Measurements on NdOF (R-3m) find a volume of 14.74 Å³/atom (diffraction). Within CHGNet 0.3.0 (machine-learned potential), rhombohedral neodymium oxide fluoride (space group No. 166) is found to have a mean atomic volume of 15.2 Å3/atom.

CdZn3O4 (space group P3m1) was studied in PET-OMat-S (machine-learned potential), where its mean atomic volume equals 13.5 Å3/atom.

rhombohedral Cd$_{2}$AsCl (space group No. 160) (under biaxial strain of -2.4% in the (0001) plane) was studied in PBEsol, where its mean atomic volume equals 28.1 Å3/atom.

Measurements on unstrained BaB6 (Pm-3m) find a volume of 11.11 Å³/atom (diffraction). Within PBEsol, cubic barium boride (space group No. 221) (under biaxial strain of -2.4% in the (110) plane) is found to have a mean atomic volume of 10.5 Å3/atom.

Within PBE, tetragonal ordered Hf$_{0.75}$Zr$_{0.25}$O$_{2}$ (space group No. 121) is found to have a mean atomic volume of 11.3 Å3/atom.

rhombohedral ordered Cd$_{0.5}$Zn$_{0.5}$Te (space group No. 160) (under biaxial strain of -0.75% in the (0001) plane) was studied in bond-order (force field), where its mean atomic volume equals 30.4 Å3/atom.

Within MACE-MPA-0 (machine-learned potential), Nb4WC2N3 (space group P-6m2) is found to have a mean atomic volume of 10.9 Å3/atom.

Within LDA, monoclinic ordered Mg$_{0.25}$Zn$_{0.75}$S$_{0.25}$Se$_{0.75}$ (space group No. 6) is found to have a mean atomic volume of 21.8 Å3/atom.

Within PBEsol, Sn3Ge5 (space group Pm) (at 2 GPa) is found to have a mean atomic volume of 26.2 Å3/atom.

Within PBEsol, TiTaCo2Si2 (space group Pmn21) (+0.5% uniaxial strain along [001]) is found to have a mean atomic volume of 12.8 Å3/atom.

Within MACE-MPA-0 (machine-learned potential), tetragonal HfNbGe$_{2}$O$_{8}$ (space group No. 82) is found to have a mean atomic volume of 10.4 Å3/atom.

Within PBE, InGaZnO4 (space group R3m) is found to have a mean atomic volume of 12.1 Å3/atom.

Experimentally, unstrained BaNbO3 (Pm-3m) has a volume of 13.18 Å³/atom (diffraction). cubic BaNbO$_{3}$ (under biaxial strain of -1% in the (001) plane) was studied in MACE-MPA-0 (machine-learned potential), where its mean atomic volume equals 14.1 Å3/atom.

Within PBE, orthorhombic HfTi$_{4}$C$_{2}$N$_{3}$ (space group No. 44) (under biaxial strain of +2% in the (001) plane) is found to have a mean atomic volume of 10.6 Å3/atom.

In experiments on unstrained K5SnAs3 (P21/c), the volume is 32.29 Å³/atom (293 K, diffraction). Within PBEsol, monoclinic K$_{5}$SnAs$_{3}$ (space group No. 14) (under biaxial strain of +0.5% in the (001) plane) is found to have a mean atomic volume of 32.2 Å3/atom.

Sr2H2ClBr (space group P4mm) (at 8 GPa) was studied in PBEsol, where its mean atomic volume equals 17.2 Å3/atom.